* MgTa2O6 (Amm2, orthorhombic): r²SCAN (remark: doubtful) electron effective mass m* 1.55 m0
* ThCr2Si2-type BaRu2As2 (I4/mmm, tetragonal), neutral Ru monovacancy, 25-atom simulation cell: LDA density of states within about 0.4 eV of the Fermi energy 0.485 states/eV per atom
* Ni3GaN (Pm-3m): PBE calculated energy band gap 0.00 eV
* W2Mo2Se3Te5 (Pm): r²SCAN+D3(BJ) unit cell dimension a 6.140 Å, unit-cell parameter b 3.420 Å, lattice constant c 13.73 Å, cell angle beta (conventional cell) 91.32 deg
* TaMoIr2Si2 (Pmc21): SevenNet-l3i5 (machine-learned potential) bulk elastic modulus 229 GPa
* Ga2PSb (R3m), (11-20) surface, 8.1 Å film: PBEsol calculated energy band gap 0.87 eV
* InGa2PAs2 (P3m1), (11-20) surface, 4.0 Å film: HSE06 calculated energy band gap 2.39 eV
* ordered In0.75Ga0.25Se (P3m1, trigonal), neutral Ga monovacancy, 32-atom cell, chemical potentials of the pure elements: PBE+D3 (remark: doubtful: it includes the strain energy of another functional's geometry) ΔEf 2.14 eV
* GaSb, (110) film, about 9 Å thick: PBEsol EA 4.05 eV
* (100)-oriented theta-Al2O3 surface, 17.4 Å thick film: WC valence band maximum below the vacuum level 6.96 eV
* ThCoSi3 (I4mm, tetragonal): r²SCAN+rVV10 average volume per atom 16.2 Å³ per atom
* LiNbO3-type MgSiO3: PBE (remark: doubtful: it includes the strain energy of another functional's geometry) formation enthalpy -2.53 eV/atom [experimental value: MgSiO3 (orthoenstatite, Pbca): formation enthalpy = -1546 kJ/mol (298 K)]
* ordered K0.5Na0.5SbO3 (R3, rhombohedral), neutral K self-interstitial, 30-atom simulation cell: PBE calculated largest energy gap near the Fermi level 2.573 eV, calculated E_gap (HOMO-LUMO) 0.000 eV
* Hf2SSe3 (Pm): HSE06@PBE calculated largest energy gap near the Fermi level 1.291 eV, calculated E_gap (HOMO-LUMO) 1.291 eV [experimental value: Hf2SSe3 (alloy, P-3m1): band gap = 1.35 eV (300 K, optical absorption edge)]
* ordered ScIn0.5Ga0.5O3 (R3, rhombohedral): r²SCAN average volume per atom 11.5 Å³ per atom
* W3MoS4TeSe3 (Pm): LDA (remark: doubtful: it includes the strain energy of another functional's geometry) formation enthalpy -0.76 eV/atom
* ordered In1.5Al0.5O3 (R3, rhombohedral), Ge-for-In substitution (site 1 of 3), 1-in-12 replacement: PET-OMat-S+D3(BJ) (machine-learned potential) substitution energy 1.12 eV
* Ni2AuSn (Fm-3m, cubic): LDA (remark: doubtful: it includes the strain energy of another functional's geometry) formation enthalpy -0.11 eV/atom
* (100)-oriented TiNbO4 surface (I-4m2, tetragonal), 7.8 Å thick film: BLYP (remark: doubtful: it includes the strain energy of another functional's geometry) surface energy σ 0.53 J/m^2
* ordered Sn0.375Si0.625 (P1, triclinic), Al-for-Si substitution (site 4 of 5), 1-in-20 replacement: PET-OMAD-S (machine-learned potential) substitution energy -0.32 eV
* ordered BiSbSe0.5Te2.5, neutral Bi monovacancy (next to 2 Se and 4 Te) in a sheet, 20-atom cell, chemical potentials of the pure elements: r²SCAN (remark: doubtful: it includes the strain energy of another functional's geometry) ΔEf 2.55 eV
* (100)-oriented Ta2CN surface (Imm2, orthorhombic), 4.5 Å thick film: PW91 density of states within about 0.2 eV of the Fermi energy 0.718 states/eV per atom
* (0001)-oriented SnO2 surface (P3_121, trigonal), 6.3 Å thick film: LDA surface energy σ 1.28 J/m^2
* GeSi2N4 (I-42d, tetragonal), neutral Si antisite on the Ge site, 28-atom simulation cell: PBE calculated largest energy gap near the Fermi level 3.158 eV, calculated E_gap (HOMO-LUMO) 3.158 eV